Task: estimate the OFR2 result for TaNi5 in P-62m, No. 189 (-1.5% uniaxial strain along [0001]).
Answer: computed electronic band gap 0.0 eV

Task: estimate the r2SCAN-L result for Zn2SiO4 (zinc orthosilicate) in Cmmm, No. 65.
Answer: conduction-band effective mass 0.27 m₀

Task: estimate the GFN1-xTB (tight binding) result for B7NAs6 in I-4m2, No. 119.
Answer: computed direct band gap 1.352 eV

Task: estimate the r2SCAN result for Ba3SrCaO5 in Cm, No. 8 (remark: doubtful).
Answer: mh* (harmonic average over directions) 1.014 m₀

Task: estimate the r2SCAN result for RhAsTe in P2_13, No. 198 (remark: without LO-TO splitting).
Answer: top zone-centre optical mode 245 cm-1

Q: What does vdW-DF3-opt1 give for Ti2TaNbC4 in Pmm2, No. 25?
A: The formation energy per atom is -0.9 eV atom⁻¹.

Q: What does HSE06 give for W2IrNi in Pmmm, No. 47 (on the lattice of W2IrPt)?
A: The computed electronic band gap is 0.0 eV.

Task: estimate the PBEsol result for Cs2NaNbSe4 in I-42m.
Answer: elastic modulus C13 3.86 GPa, elastic modulus C33 39.84 GPa, elastic modulus C44 1.42 GPa and ν (Hill average) 0.362

Q: What does HSE06 give for PbCd3S4 in Cm, No. 8?
A: The computed direct band gap is 2.775 eV.

Task: estimate the HSE06 result for In3Al3NP5 in P3m1, No. 156 (+1% uniaxial strain along [1-100]).
Answer: computed direct band gap 0.280 eV, energy relative to the unstrained structure 0.855 meV per atom and σ (uniaxial, tension positive) 1.243 GPa

Task: estimate the HSE06 result for Nb6WZn in I4/mmm.
Answer: computed electronic band gap 0.0 eV

Task: estimate the HISS+SOC result for Nb3CuAu2Zn6 in Cmmm, No. 65 (-2.4% uniaxial strain along [010]) (remark: doubtful).
Answer: energy relative to the unstrained structure 2.738 meV per atom

Task: estimate the PBEsol result for Ca2MgTe3 in P-3m1, No. 164.
Answer: static dielectric constant ε0 15

Task: estimate the HSE06+D3 result for Mg2H2O3 in P-3m1 (-2% uniaxial strain along [11-20]).
Answer: computed direct band gap 5.849 eV, energy relative to the unstrained structure 2.395 meV per atom and σ (uniaxial, tension positive) -4.305 GPa

Task: estimate the r2SCAN+D4 result for BeZnSe2 in P-4m2, No. 115.
Answer: average volume per atom 20 Å³ per atom

Q: What does BEEF-vdW give for NbPt3 in P4/mmm, No. 123?
A: The elastic modulus C13 is 155.6 GPa, the elastic modulus C33 is 324.4 GPa, the elastic modulus C44 is 91.64 GPa, the ν (Hill average) is 0.326, the longitudinal wave velocity of the polycrystalline aggregate is 4.296 km/s and the speed of sound (shear waves, polycrystal) is 2.184 km/s.

Task: estimate the OFR2 result for Cu2HgSiSe4 in I-42m, No. 121 (-3% biaxial strain in the (001) plane).
Answer: average volume per atom 22 Å³ per atom

Q: What does MS2 give for GeSi3 in Cmcm, No. 63 (-2.25% biaxial strain in the (001) plane)?
A: The computed direct band gap is 0.607 eV.

Q: What does HSE06 give for Co3Pt6Ni2Pd in P-1, No. 2?
A: The average volume per atom is 14 Å³ per atom.

Task: estimate the r2SCAN result for B5N2As3 in Imm2, No. 44 (remark: without LO-TO splitting).
Answer: top zone-centre optical mode 952 cm-1

Task: estimate the r2SCAN result for Cs2LiAuF6 in I4/mmm, No. 139 (remark: without LO-TO splitting).
Answer: top zone-centre optical mode 595 cm-1

Q: What does LDA give for Sc2HfInC in P4/mmm?
A: The density of states within about 0.4 eV of the Fermi energy is 0.422 states/eV per atom.

Q: What does vdW-DF give for Sr6ZrO8 in Fm-3m, No. 225 (remark: without LO-TO splitting)?
A: The top zone-centre optical mode is 530 cm-1.

Q: What does r2SCAN+SOC give for WFe2Ni in I4/mmm?
A: The magnetic moment is 0.9 μB per atom.

Q: What does r2SCAN give for CoN in F-43m (-4.5% uniaxial strain along [110]) (remark: without LO-TO splitting)?
A: The top zone-centre optical mode is 658 cm-1.

Task: estimate the r2SCAN result for Cs3TaSe2Po2 in Fmm2.
Answer: conduction-band effective mass 0.94 m₀

Task: estimate the r2SCAN result for cubic boron monoarsenide in F-43m, No. 216 (+2% uniaxial strain along [001]) (remark: without LO-TO splitting).
Answer: top zone-centre optical mode 691 cm-1
In experiments on unstrained BAs (zinc blende, F-43m), the highest zone-centre phonon is 697.7 cm⁻¹ (single crystal, Raman spectroscopy).

Task: estimate the r2SCAN result for MgNiGa in I4mm, No. 107.
Answer: average volume per atom 14 Å³ per atom

Q: What does PBEsol give for W2CSi in Imm2?
A: The formation energy per atom is 0.2 eV atom⁻¹.

Q: What does optB88-vdW give for KAgAu2Se2 in C2/m, No. 12?
A: The formation energy per atom is -0.4 eV atom⁻¹.

Q: What does rev-vdW-DF2 give for Ba2Ir2CoRhB4 in C222, No. 21?
A: The formation energy per atom is -0.4 eV atom⁻¹.

Task: estimate the PET-MAD-S 1.6+D3(BJ) (machine-learned potential) result for elpasolite Cs2NaLuBr6 (remark: without LO-TO splitting).
Answer: top zone-centre optical mode 190 cm-1